DFT results

Within r2SCAN meta-GGA, orthorhombic Sr6Ni3O11 [Immm] (remark: the magnetic order is undecided) is found to have a site magnetic moment (max.) of 0.77 Bohr magnetons, a net magnetization of 0.10 T, a magnitude of the spin polarisation P at the Fermi energy of 69 % and an energy of the lowest non-ferromagnetic order relative to the ferromagnetic state of 0.0 meV per magnetic atom.
monoclinic GdZn3O4 [P21/m] was studied in r2SCAN meta-GGA (remark: the magnetic order is undecided), where its site magnetic moment (max.) equals 6.82 Bohr magnetons, its net magnetization equals 0.00 T, its magnitude of the spin polarisation P at the Fermi energy equals 0.00 % and its energy of the lowest non-ferromagnetic order relative to the ferromagnetic state equals -5 meV per magnetic atom.
orthorhombic KBa11Ti9V3N24 [Cmm2] was studied in r2SCAN meta-GGA, where its formation energy equals -1.41 eV atom⁻¹.
Within r2SCAN meta-GGA, tetragonal Cr2MnGe [P4/nmm] is found to have a net magnetic moment μ of 0.38 μ_B/atom.
triclinic HfW4O12 [P-1] was studied in r2SCAN+U, where its E_hull (compound itself excluded from the hull) equals 106 meV/atom.
monoclinic Ba2GaO3 [P21] was studied in r2SCAN meta-GGA, where its formation energy equals -2.50 eV atom⁻¹.
Within r2SCAN meta-GGA, rhombohedral Ag4TaSb3O12 [R3m] is found to have a V/N of 13.8 Å³ per atom.
Within r2SCAN+rVV10, orthorhombic LiMgVO4 [Cmcm] is found to have a formation energy of -2.77 eV atom⁻¹.
monoclinic Ta4Si [P2/c] was studied in PET-MAD, harmonic, on a structure that the potential relaxed and DFT didn't, where its frequency of the softest zone-centre optic mode with a machine-learning interatomic potential (negative when imaginary) equals 35 cm⁻¹, its highest Γ-point phonon frequency without LO-TO splitting (machine-learning potential) equals 418 cm⁻¹, its phonon ω_min over cell-doubling q (ML potential, < 0 if imaginary) equals 18 cm⁻¹, its largest imaginary phonon frequency from a machine-learning potential (given as negative, 0 if none) equals 0 cm⁻¹, its maximum phonon frequency (machine-learning potential) equals 418 cm⁻¹ and its MLIP-predicted mean phonon wavenumber equals 170 cm⁻¹.
ZnNiFeInO5 [P3m1] was studied in r2SCAN+U, where its calculated direct gap E_g^dir equals 1.70 eV.
Within r2SCAN meta-GGA, LiPN2 [P41212] is found to have a net magnetic moment μ of 0.00 μ_B/atom.
Measurements on PbBr2 (Pnma) find a band gap of 4.1 eV (8 K, two-photon excitation spectroscopy). PbBr2 [Fm-3m] was studied in HSE06 hybrid DFT, where its calculated direct gap E_g^dir equals 3.85 eV.
GeTaO4 [C2/m] was studied in r2SCAN meta-GGA, where its formation energy equals -2.42 eV atom⁻¹.
Within r2SCAN+U, triclinic InTi2RuO5 [P-1] is found to have a formation energy of -2.46 eV atom⁻¹.
Within HSE06 hybrid DFT, tetragonal NaAgCuAuS2 [I-4m2] is found to have a calculated bandgap of 2.16 eV.
monoclinic BaCuN [C2/c] (without spin polarization) was studied in r2SCAN meta-GGA, where its calculated bandgap equals 0.00 eV.
Within r2SCAN+rVV10, SrMo2O4 [P4/mmm] is found to have a V/N of 12.2 Å³ per atom.
Within HSE06 hybrid DFT, monoclinic VSi2O6 [C2/c] is found to have a V/N of 11.3 Å³ per atom.
monoclinic YCoMnF7 [Cc] was studied in r2SCAN+U, where its site magnetic moment (max.) equals 4.24 Bohr magnetons, its net magnetization equals 0.00 T and its energy of the lowest non-ferromagnetic order relative to the ferromagnetic state equals -11 meV per magnetic atom.
rhombohedral GaHfN [R-3m] was studied in r2SCAN meta-GGA, where its formation energy equals -1.10 eV atom⁻¹.
triclinic WSb2F [P-1] was studied in r2SCAN+rVV10, where its formation energy equals -0.74 eV atom⁻¹.
tetragonal Cs4Sb2IBr2Cl9 [P4/mmm] was studied in HSEsol, where its formation energy equals -1.41 eV atom⁻¹.
monoclinic Zr3S [Cm] was studied in r2SCAN meta-GGA, where its net magnetic moment μ equals 0.00 μ_B/atom.
monoclinic GeTeSe4 [P21/m] was studied in r2SCAN+rVV10, where its formation energy equals -0.11 eV atom⁻¹.